| crystal | symmetry | case | method | atomic volume [Å³ per atom] | experimental value |
|---|---|---|---|---|---|
| BaSrZr2O6 | #123 | - | r2SCAN meta-GGA | 14.6 | - |
| LiMn3Fe4O12 | #204 | - | PBE+U | 10.4 | - |
| L10 NiZn | #123 | -2.4% (001) biaxial strain | DFT (PBE) | 11.9 | unstrained NiZn (P4/mmm): volume 12.19 Å³/atom (diffraction) |
| lonsdaleite (carbon) | #194 | - | SevenNet-l3i5 (machine-learned potential) | 5.7 | volume 5.66 Å³/atom (diffraction) |